First-principles data

crystal & theory & a-axis lattice constant [Å] & experimental value \\
\hline
half-Heusler PtSbSc & r2SCAN & 6.356 & a = 6.312 Å (powder) \\